NaZr2CO2 (P-3m1) | r2SCAN meta-GGA | phonon-limited resistivity along the most conductive direction at 300 K: 20.36 μΩ cm | ρ_max/ρ_min over crystal directions: 78.61 | phonon contribution to the resistivity at 77 K (Ziman formula, r2SCAN meta-GGA): 2.27 μΩ cm | r2SCAN phonon-limited TCR at 300 K: 0.44 % per K | Drude mean free time of electrons at 300 K from the r2SCAN functional: 8.6 fs | plasma energy ħω_p (r2SCAN): 4.33 eV
Ti2AlN MAX phase | r2SCAN meta-GGA | plasma energy ħω_p (r2SCAN): 3.94 eV | r2SCAN square-wire resistivity ρ (w = 8 nm, T = 300 K): 29.3 μΩ cm | ρ_ph(77 K) from Ziman's resistivity formula: 0.96 μΩ cm | r2SCAN phonon-limited TCR at 300 K: 0.46 % per K | Drude mean free time of electrons at 300 K from the r2SCAN functional: 17.5 fs | resistivity ratio of the least conductive to the most conductive direction at the r2SCAN level: 1.49
SrLa2H4O2 (I4/mmm, No. 139) | HSE06 hybrid DFT | calculated band gap E_g: 2.63 eV
Ca5(AsO4)3F (P-1) | r2SCAN meta-GGA | atomic volume: 13.3 Å³/atom [experiment: volume 13.46 Å³/atom (diffraction)]